First-principles data

Q: What does r2SCAN meta-GGA give for cubic BAs (+1.8% shear, axes [110] and [001]) (remark: without LO-TO splitting)?
A: The highest phonon wavenumber at q = 0 (without LO–TO splitting) is 709 cm^-1.
Measurements on unstrained BAs (zinc blende, F-43m) find a highest zone-centre phonon of 698 cm⁻¹ (single crystal, 294 K, Raman spectroscopy).

Task: estimate the HSE06 hybrid DFT result for Ca6ZrSe8 in Fm-3m (-2.25% biaxial strain in the (001) plane) (remark: without LO-TO splitting).
Answer: highest phonon wavenumber at q = 0 (without LO–TO splitting) 275 cm^-1

Task: estimate the MACE-MPA-0 (machine-learned potential) result for cubic VRhSb in F4̄3m (at a pressure of 2.5 GPa) (remark: without LO-TO splitting).
Answer: highest phonon wavenumber at q = 0 (without LO–TO splitting) 189 cm^-1

Task: estimate the MACE-MPA-0 (machine-learned potential) result for trigonal BeZnS₂ in P3m1 (remark: without LO-TO splitting).
Answer: highest phonon wavenumber at q = 0 (without LO–TO splitting) 517 cm^-1

Q: What does HSE06 hybrid DFT give for trigonal YSc₃In₂N₆ in P3m1 (+4.5% (101̄0) biaxial strain) (remark: without LO-TO splitting)?
A: The highest phonon wavenumber at q = 0 (without LO–TO splitting) is 622 cm^-1.

Task: estimate the HSE06 hybrid DFT result for tetragonal AlHf₂Ti in P4/mmm (remark: without LO-TO splitting).
Answer: highest phonon wavenumber at q = 0 (without LO–TO splitting) 277 cm^-1

Q: What does CHGNet 0.3.0+D3(BJ) (machine-learned potential) give for trigonal HfZr₄S₃Se₇ in P3m1 (+2% uniaxial strain parallel to [112̄0]) (remark: without LO-TO splitting)?
A: The highest phonon wavenumber at q = 0 (without LO–TO splitting) is 286 cm^-1.

Task: estimate the DFT (PBEsol) result for trigonal ZnS in P3m1 (+5.4% shear, axes [0001] and [11̄00]) (remark: without LO-TO splitting).
Answer: highest phonon wavenumber at q = 0 (without LO–TO splitting) 337 cm^-1
In experiments on unstrained ZnS (F-43m), the highest zone-centre phonon is 277.5 cm⁻¹ (16 K, Raman scattering).

Task: estimate the HSE06 hybrid DFT result for rhombohedral CoZn₅ in R32 (remark: without LO-TO splitting).
Answer: highest phonon wavenumber at q = 0 (without LO–TO splitting) 227 cm^-1

Task: estimate the r2SCAN meta-GGA result for triclinic TlTeS in P1 (+1.5% (001) biaxial strain) (remark: without LO-TO splitting).
Answer: highest phonon wavenumber at q = 0 (without LO–TO splitting) 332 cm^-1

Task: estimate the optB88-vdW result for LiICl2 in P63/mmc (remark: without LO-TO splitting).
Answer: highest phonon wavenumber at q = 0 (without LO–TO splitting) 290 cm^-1

Q: What does PET-OMAD-S (machine-learned potential) give for rhombohedral Ni₆In₅Sn in R32 (+2.25% shear, axes [0001] and [11̄00]) (remark: without LO-TO splitting)?
A: The highest phonon wavenumber at q = 0 (without LO–TO splitting) is 233 cm^-1.